{"formula": "LiTaN2", "sg": "R-3m, rhombohedral", "xc": "LDA+U", "hole conductivity effective mass (directional harmonic mean) [m_e]": 0.344}
{"formula": "Al3As2Sb", "sg": "P3m1", "case": "+1.5% biaxial strain in the (10-10) plane", "xc": "HSE06 hybrid DFT", "calculated minimum vertical band gap [eV]": 1.278}
{"formula": "MoRu", "sg": "P4/mmm, tetragonal", "xc": "RPBE", "lowest optical-branch frequency at the BZ center (negative for an imaginary mode) [cm^-1]": 146.5}
{"formula": "fluorite-type SiO2", "sg": "Fm-3m", "xc": "BKS (force field)", "relative total energy (P41212 phase taken as zero) [meV atom⁻¹]": 749.7}
{"formula": "MnNbAs2", "sg": "P-3m1, trigonal", "xc": "PW91", "net spin moment [μB per atom]": 0.54}
{"formula": "EuMoB2", "sg": "Imma, orthorhombic", "xc": "PBE+U", "a [Å]": 4.337, "unit-cell edge length b [Å]": 5.690, "c-axis lattice parameter [Å]": 10.75}
{"formula": "MgZnO2", "sg": "P3m1, trigonal", "case": "10 GPa", "lab value": "MgZnO2 (alloy, P63mc): band gap 4.5 eV (film)", "xc": "DFT-LDA", "calculated minimum vertical band gap [eV]": 1.928}
{"formula": "SnGe3Si2N8", "sg": "Pm", "case": "+1.5% uniaxial strain along [100], other dimensions held", "xc": "MACE-MPA-0 (machine-learned potential)", "E(ε) − E(0) [meV atom⁻¹]": 1.727, "axial stress under uniaxial loading (tensile positive) [GPa]": 3.071}
{"formula": "Mg3ZnO4", "sg": "Pm-3m, cubic", "case": "-1.5% uniaxial deformation along [111]", "xc": "PET-OMat-S (machine-learned potential)", "E(ε) − E(0) [meV atom⁻¹]": 2.023, "axial stress under uniaxial loading (tensile positive) [GPa]": -4.419}
{"formula": "Hf2Si2SO7", "sg": "Cm, monoclinic", "xc": "DFT (PBE)", "remark": "doubtful", "electron effective mass m* [m_e]": 1.73}
{"formula": "L12 AlFe3", "xc": "DFT (PBE)", "cell volume per atom [Å³/atom]": 12.3}
{"formula": "Mo9PtCoCu", "sg": "P4mm", "xc": "MACE-MPA-0 (machine-learned potential)", "lowest optical-branch frequency at the BZ center (negative for an imaginary mode) [cm^-1]": 65.22}
{"formula": "NbSe2", "case": "sheet, using the NbS2 cell parameters", "xc": "DFT (PBE)", "mean density of states in a window of roughly ±0.2 eV centred on E_F [states/eV per atom]": 0.909}
{"formula": "Si2GeSn", "sg": "Pm, monoclinic", "case": "+4.5% equibiaxial strain in (010), other strain components zero", "xc": "DFT (PBE)", "remark": "without LO-TO splitting", "ω_max(Γ) [cm^-1]": 385}
{"formula": "Ti5C2N3", "sg": "R-3m, rhombohedral", "case": "-2% isotropic strain within the (0001) plane", "xc": "DFT (PBEsol)", "a [Å]": 2.938, "c-axis lattice parameter [Å]": 37.17, "mass density [g/cm3]": 5.475, "mean distance to the closest neighbouring atom [Å]": 2.088, "shortest Ti–neighbor distance in the first coordination shell [Å]": 2.081, "distance from titanium to the furthest atom in its first coordination sphere [Å]": 2.123}
{"formula": "Ga2AlPAs2", "sg": "I-4m2, tetragonal", "case": "-3.6% equibiaxial strain in (100), other strain components zero", "xc": "DFT (PBEsol)", "calculated E_gap [eV]": 0.81}